DFT results

Compound & Space group & Case & Theory & Remark & Result & expt. \\
\hline
C$_{14}$H$_{12}$CoN$_{2}$O$_{10}$ & P$\bar{1}$, no. 2 & at 2 GPa & r2SCAN+rVV10 & - & maximum distance from Co to its first-shell neighbors 2.088 Å; relative volume change -7.671 % & - \\
ordered Cs$_{1.5}$Rb$_{0.5}$Se & P$\bar{4}$m2, no. 115 & on the lattice of Cs3RbS2 & SCAN+rVV10 & - & computed E$_{g}$ (direct) 2.195 eV & - \\
Ru$_{2}$Co$_{3}$Si$_{10}$ & R$\bar{3}$m, no. 166 & - & MACE-MPA-0 (machine-learned potential) & - & isotropic shear modulus μ (Hill approximation) 32.57 GPa; Hill-averaged Young's modulus 91.94 GPa; elastic modulus C$_{11}$ 225.1 GPa; elastic modulus C$_{12}$ 143.6 GPa; elastic modulus C$_{13}$ 143.8 GPa; elastic modulus C$_{33}$ 247.8 GPa & - \\
HoPo & I4/mmm & +3% biaxial strain in the (001) plane, other dimensions held & DFT (PBEsol) & - & magnetic moment per atom 0.00 Bohr magnetons per atom & - \\
V2CrMo & P4/mmm & - & HSE06 hybrid DFT & - & computed VBM–CBM gap 0.00 eV & - \\
Zr$_{3}$ZnIn$_{2}$ & P4/mmm, no. 123 & - & PET-MAD-S 1.6 (machine-learned potential) & - & compression modulus 88 GPa & - \\
Sr$_{2}$AuAsO$_{6}$ & C2/m, no. 12 & +0.75% biaxial strain in the (010) plane & DFT (PBEsol) & - & volume 13.3 Å³ per atom & - \\
YRu$_{3}$Ni$_{2}$ & P6/mmm, no. 191 & - & PET-OMat-S (machine-learned potential) & - & formation energy from the elements -0.10 eV atom⁻¹ & - \\
α-Na$_{2}$UO$_{4}$ & - & +1.5% shear strain between [100] and [010] & DFT (PBEsol) & without LO-TO splitting & highest Γ-point phonon frequency 747 1/cm & - \\
TaIr2Al5 & I4/mmm & - & PET-OMat-S (machine-learned potential) & without LO-TO splitting & highest Γ-point phonon frequency 347 1/cm & - \\
Ba$_{5}$Bi$_{2}$OSe & P4/mmm, no. 123 & - & MACE-MPA-0 (machine-learned potential) & - & isotropic shear modulus μ (Hill approximation) 17.32 GPa; Hill-averaged Young's modulus 43.50 GPa; elastic modulus C$_{11}$ 56.45 GPa; elastic modulus C$_{12}$ 17.73 GPa; elastic modulus C$_{13}$ 16.02 GPa; elastic modulus C$_{33}$ 55.16 GPa & - \\
RuCoAg$_{2}$Al$_{6}$ & P3m1, no. 156 & -3.6% biaxial strain in the (10-10) plane & r2SCAN meta-GGA & - & volume 15.2 Å³ per atom & - \\
FeCo2Al3 & I4/mmm & I4/mmm order with 67% unlike pairs & r2SCAN meta-GGA & - & DOS near E$_{F}$ (about ±0.4 eV) 0.522 states/eV per atom; isotropic shear modulus μ (Hill approximation) 143.8 GPa; Hill-averaged Young's modulus 347.6 GPa; maximum zone-centre phonon frequency ω$_{max}$ of the modelled cell 411.2 1/cm; total energy with respect to the P4/mmm-ordered phase -10.61 meV per atom; Poisson's ratio (Hill) 0.208 & - \\
PbSnHgSe3 & Imm2 & - & HSE06 hybrid DFT & - & computed VBM–CBM gap 0.00 eV & - \\
Er$_{2}$CCl$_{2}$ & P$\bar{3}$m1, no. 164 & - & MACE-MPA-0+D3(BJ) (machine-learned potential) & - & softest optical mode frequency at q = 0 (negative if unstable) 92.11 1/cm & - \\
monoclinic ferrocene (C$_{10}$H$_{10}$Fe) & - & at 4 GPa & HSE06+D3(BJ) & without LO-TO splitting & highest Γ-point phonon frequency 3330 1/cm & C10H10Fe (P21/c) at ambient pressure: highest zone-centre phonon 3105 cm⁻¹ (powder, 295 K, FTIR in KBr pellet) \\
In$_{2}$Te$_{2}$S$_{3}$ & C2/m, no. 12 & - & PBEsol+D3 & doubtful: it relaxed to a cell whose proportions differ from the given one's by over 8% & electron effective mass m* 0.11 m₀ & - \\
TaCo3B2 & P6/mmm & - & PET-OMat-S (machine-learned potential) & - & elastic modulus C$_{44}$ 199.5 GPa; Poisson's ratio (Hill) 0.254; longitudinal wave velocity of the polycrystalline aggregate 6.784 km s⁻¹; isotropic aggregate V$_{S}$ 3.897 km s⁻¹; Debye temperature from elastic constants 601.0 K & - \\
SrMn$_{2}$Al$_{9}$ & P6/mmm, no. 191 & - & DFT (PBEsol) & - & volume 17.8 Å³ per atom & - \\
SnSiO$_{3}$ & Cmcm, no. 63 & - & vdW-DF & doubtful: it relaxed to a cell whose proportions differ from the given one's by over 8% & formation energy from the elements -1.92 eV atom⁻¹ & - \\
ScNbO$_{4}$ & Cmmm, no. 65 & +1.6% uniaxial strain along [100], other dimensions held & DFT (PBEsol) & - & electron effective mass m* 0.80 m₀ & - \\
KO & Cmce, no. 64 & +1.5% uniaxial strain along [100], other dimensions held & HSE06 hybrid DFT & - & computed VBM–CBM gap 3.92 eV & - \\
Li$_{3}$InSc$_{8}$Ni$_{4}$ & I4/mmm, no. 139 & - & r2SCAN meta-GGA & - & formation energy from the elements -0.30 eV atom⁻¹ & - \\
WPdNi2Ge2 & P4mm & - & DFT (PBEsol) & - & volume 13.4 Å³ per atom & - \\